Computed values

cubic Cu3NPd in Pm-3m, no. 221; DFT-PBE; a: 3.889 Å; volumetric mass density: 8.779 g/cm^3; ⟨dNN⟩: 2.106 Å; average distance between Pd and its 12 nearest neighbours: 2.750 Å
tetragonal Ba2O6PbZr in P4/mmm, no. 123, 1 + 1 superlattice; DFT-PBE; volume: 15.7 A^3/atom
orthorhombic AlAs2Ga2InN2 in Pmm2, no. 25, 1 + 1 superlattice; MACE-MPA-0 (machine-learned potential) (remark: doubtful: it relaxed to a cell whose proportions differ from the given one's by over 8%); formation energy from the elements: -0.23 eV per atom
monoclinic AsNaSe2 in Cm, no. 8; MS2 (remark: doubtful: it includes the strain energy of another functional's geometry); formation energy from the elements: -0.55 eV per atom
rock-salt NZr in Fm-3m, no. 225; DFT (LDA); volume: 11.6 A^3/atom [observed: volume = 11.99 Å³/atom (diffraction)]
Sr2TiSnO6 in P4/mmm; rigid-ion Morse (force field); volume: 12.8 A^3/atom
Cu2CoSn in Cmcm; DFT-r2SCAN (remark: doubtful); net magnetic moment μ: 0.39 μB per atom
Zr2SeTe3 in P3m1; PBE+D3(BJ); mean density of states in a window of roughly ±0.4 eV centred on EF: 0.324 states/eV per atom